Formula; Space group; Case; Method; Remark; Result; expt.
LiCuS; P6₃/mmc, No. 194; +3% equibiaxial strain in (0001); DFT (PBE); without LO-TO splitting; highest Γ-point phonon frequency 340 cm-1; -
Cs2BrI; P4/mmm; -; DFT-LDA; -; E_form -2.24 eV atom⁻¹; -
Li2NbBiO6; R3; -1.6% uniaxial strain along [1-100]; HSE06@PBE; -; calculated VBM–CBM gap 2.93 eV; -
ordered Cd₀.₂₅Zn₀.₇₅S₀.₅Se₀.₅; Cmm2, No. 35; +2.4% (100) biaxial strain, out-of-plane dimension fixed; LAK; -; calculated VBM–CBM gap 1.82 eV; -
Hf4AlN3; P63/mmc; -; DFT (PBE); -; average volume per atom 13.7 Å^3/atom; -
ordered WSe₁.₇₅Te₀.₂₅; P3m1, No. 156; -3.6% equibiaxial strain in (0001); GFN1-xTB (tight binding); -; lowest optical-branch frequency at the BZ center (negative for an imaginary mode) 19.01 cm-1; -
ZnCd₂WN₄; Pc, No. 7; -; r2SCAN meta-GGA; -; "cell parameter a 5.613 Å; b lattice parameter 5.883 Å; lattice constant c 8.877 Å; mass density 7.704 g/cm3; mean nearest-neighbour distance 1.991 Å; lattice parameter β (conventional cell) 128.8 degrees"; -
ordered In₀.₅Ga₀.₅S; -; two-dimensional crystal; DFT (PBE); doubtful; E_vac − E_VBM 6.08 eV; -
Na2ZnGe; Cmcm; +1.2% shear strain between [010] and [100]; PET-MAD-S 1.6 (machine-learned potential); -; "strain energy 0.096 meV atom⁻¹; shearing stress (τ) 0.121 GPa"; -
LuFe6Ga6; Immm; -; DFT (PBE); -; E_form -0.31 eV atom⁻¹; -
Ti₂AgCu; P4mm, No. 99; -; EAM (force field); doubtful: it relaxed to a cell whose proportions differ from the given one's by over 8%; average volume per atom 16.4 Å^3/atom; -
H₂Sb₂TiO₆; P3̄m1, No. 164; lattice fixed to that of H₂Sb₂ZrO₆; PBE+D3(BJ); -; "mean nearest-neighbour distance 1.825 Å; average Ti-site bond length (6 nearest neighbors) 1.980 Å"; -
ordered Ge₀.₂₅Si₀.₇₅; P4̄m2, No. 115; -4.5% (001) biaxial strain, out-of-plane dimension fixed; PET-OMat-S (machine-learned potential); without LO-TO splitting; highest Γ-point phonon frequency 527 cm-1; Ge0.25Si0.75 (diamond-type random alloy, Fd-3m): highest zone-centre phonon = 502 cm⁻¹ (film, 300 K, Raman scattering)
SrCu₂As₂; P3̄m1, No. 164; +1.2% equibiaxial strain in (0001); r2SCAN meta-GGA; -; "cell parameter a 4.103 Å; lattice constant c 7.148 Å; mass density 5.809 g/cm3; mean nearest-neighbour distance 2.539 Å; distance from copper to the closest atom in its first coordination shell 2.391 Å; longest center-to-vertex distance in the Cu coordination polyhedron 2.460 Å"; -
Bi₂Te₃; -; two-dimensional crystal, biaxial in-plane strain ε = -1%; r2SCAN meta-GGA; -; E_vac − E_VBM 5.48 eV; -
NbZrVN₃; Fmm2, No. 42; -; DFT (PBE); -; average volume per atom 10.8 Å^3/atom; -
wurtzite AlSb; P6₃mc, No. 186; -; MACE-MPA-0 (machine-learned potential); -; average volume per atom 29.9 Å^3/atom; AlSb (F-43m): volume = 28.86 Å³/atom (diffraction)
ordered Hf₀.₅Zr₀.₅Ta₁.₅Nb₀.₅C₃; Cm, No. 8; +2.25% uniaxial deformation along [001], cell otherwise fixed; DFT (PBEsol); -; calculated VBM–CBM gap 0.00 eV; -
K₂NaCl₃; I4/mmm, No. 139; -3% equibiaxial strain in (001); WC; -; electron band mass 0.44 m_0; -
Al₃PAs₂; Imm2, No. 44; -; revPBE; -; hole effective mass mh* harmonically averaged over directions 0.284 m_0; -
ordered In₀.₇₅Ga₀.₂₅Se₀.₅S₀.₅; P3m1, No. 156; +1.5% equibiaxial strain in (0001); PET-OMat-S+D3(BJ) (machine-learned potential); -; "strain energy 3.099 meV atom⁻¹; average in-plane stress (tensile positive) 1.234 GPa"; -
TiMo; Cmmm, No. 65; +1.2% [100]/[010] shear strain; rSCAN; -; "density of electronic states g(E) within roughly 0.2 eV on either side of the Fermi level 1.105 states/eV per atom; ⟨vF⟩ 4.674 10⁵ m/s; strain energy 0.344 meV atom⁻¹; shearing stress (τ) 0.591 GPa"; -
Hf₂WTaO₈; Cmmm, No. 65; -; DFT-LDA; -; E_form -3.17 eV atom⁻¹; -
SnMgSiGeN₄; Cm, No. 8; +1% equibiaxial strain in (001); HSE06@PBE; -; calculated direct band gap 2.717 eV; -
ordered In₀.₆₂₅Ga₀.₃₇₅Te; C2, No. 5; +1.6% equibiaxial strain in (100); HSE06@PBE; -; calculated VBM–CBM gap 0.51 eV; -
VHf₂NbO₈; Cmm2, No. 35; -; DFT-LDA; -; "density of electronic states g(E) within roughly 0.4 eV on either side of the Fermi level 0.342 states/eV per atom; spin polarization near the Fermi level 84.50 %; maximum local spin moment 1.584 Bohr magnetons"; -
ordered Ga₀.₅Al₀.₅Te; -; two-dimensional crystal; DFT (PBEsol); doubtful; conduction band minimum below the vacuum level 3.70 eV; -
trigonal Te; P3₁21, No. 152; +2% uniaxial deformation along [112̄0], cell otherwise fixed; PBE+D3(BJ); -; lowest optical-branch frequency at the BZ center (negative for an imaginary mode) 79.87 cm-1; -
ordered YSc₀.₅In₀.₅N₂; R3m, No. 160; under 4 GPa pressure; MACE-MPA-0 (machine-learned potential); -; average volume per atom 13.2 Å^3/atom; -
ZrTiSeS₃O₂; -; two-dimensional crystal, biaxial in-plane strain ε = +2%; HSE06 hybrid DFT; doubtful; E_vac − E_VBM 6.03 eV; -
TaCr₅N₆; Cm, No. 8; spin-polarized, FM; DFT (PBE); -; net magnetization 0.12 μB per atom; -
Nb₅Mn₅Si₆; P31m, No. 157; -; r2SCAN meta-GGA; doubtful: it includes the strain energy of another functional's geometry; E_form -0.44 eV atom⁻¹; -